Simulation summary

Q: What does r²SCANh give for SnSr<sub>4</sub>NaSe<sub>4</sub> (No. 82)?
A: The calculated band gap E<sub>g</sub> is 1.9 eV.

When Ba2IrO4 (I4/mmm) is measured, the band gap is 0.11 eV (film, 295 K, optical absorption edge).
Q: What does r2SCAN give for Ba2IrO4 (C2/c)?
A: The calculated band gap E<sub>g</sub> is 0.0 eV.

Task: estimate the r²SCANh result for InYTe<sub>2</sub> (No. 166).
Answer: calculated band gap E<sub>g</sub> 0.6 eV

Q: What does r2SCAN give for Gd2Si2O7 (C2/m)?
A: The calculated band gap E<sub>g</sub> is 5.0 eV.